Calculated properties

P substituting for Se (P(Se)) (next to 3 Pt) in Pt3NiSe8 (#166) (1/32 substitution) was studied in r2SCAN+D3(BJ), where its unit-cell parameter a equals 7.297 Å, its length of lattice vector c equals 16.77 Å, its average nearest-neighbor distance at the 3-coordinate dopant site equals 2.356 Å and its volumetric strain based on volume per atom equals -1.132 %.
Fe3Al5 (#123) was studied in DFT-PBEsol, where its unit-cell parameter a equals 2.933 Å and its length of lattice vector c equals 11.37 Å.
Within HSE06+D3, HfZrSnS6 (#146) is found to have a unit-cell parameter a of 6.320 Å, a length of lattice vector c of 18.23 Å, a density of 4.588 g cm⁻³, an average nearest-neighbor distance of 2.546 Å and an average spacing between adjacent layers of 6.076 Å.
Within DFT (r2SCAN), As substituting for Te (As(Te)) in Cd3HgSe2Te2 (#35) (1/8 substitution) is found to have a unit-cell parameter a of 8.901 Å, a b lattice parameter of 8.901 Å, a length of lattice vector c of 6.374 Å, an average nearest-neighbor distance at the 4-coordinate dopant site of 2.586 Å and a volumetric strain based on volume per atom of -1.547 %.
MgSc2TaN4 (#10) was studied in DFT (r2SCAN), where its unit-cell parameter a equals 5.397 Å, its b lattice parameter equals 3.125 Å and its length of lattice vector c equals 5.409 Å.
Within DFT-PBEsol, a thin film exposing the (11-20) face of LaHg2 (slab thickness of about 8 Å) is found to have a unit-cell parameter a of 3.486 Å, a b lattice parameter of 8.675 Å, an average nearest-neighbor distance of 3.062 Å and a distance between the outermost atomic planes of 5.322 Å.
W substituting for Ga (W(Ga)) in gallium(II) sulfide (#166) (1/14 substitution) was studied in r2SCAN+D3(BJ), where its unit-cell parameter a equals 3.598 Å, its length of lattice vector c equals 23.12 Å, its average nearest-neighbor distance at the 4-coordinate dopant site equals 2.353 Å and its volumetric strain based on volume per atom equals 0.090 %.
Within DFT (r2SCAN), Pb substituting for Sn (Pb(Sn)) in Pd9Sn2Bi (#123) (1/4 substitution) is found to have a unit-cell parameter a of 4.052 Å, a length of lattice vector c of 12.10 Å, an average nearest-neighbor distance at the 12-coordinate dopant site of 2.868 Å and a volumetric strain based on volume per atom of 0.883 %.
P substituting for N (P(N)) in La2PtN2 (#139) (1/10 substitution) was studied in DFT (r2SCAN), where its unit-cell parameter a equals 3.800 Å, its length of lattice vector c equals 12.90 Å, its mean distance between the dopant and the closest atom equals 2.251 Å and its volumetric strain based on volume per atom equals 4.279 %.
Within DFT (r2SCAN), YSc3In2N6 (#5) is found to have a unit-cell parameter a of 5.671 Å, a b lattice parameter of 9.867 Å and a length of lattice vector c of 5.625 Å.
LaRhNiSnSb (#67) was studied in DFT (r2SCAN), where its unit-cell parameter a equals 6.264 Å, its b lattice parameter equals 6.265 Å and its length of lattice vector c equals 10.53 Å.
Experimentally, MoI3 (Pmmn) has a = 12.318, b = 6.409, c = 7.118 Å (orthorhombic, dimerized chains, single crystal, 295 K, single-crystal x-ray diffraction, on the paper's own axes). molybdenum triiodide (#59) was studied in r2SCAN+rVV10, where its unit-cell parameter a equals 6.519 Å, its b lattice parameter equals 12.37 Å and its length of lattice vector c equals 7.132 Å.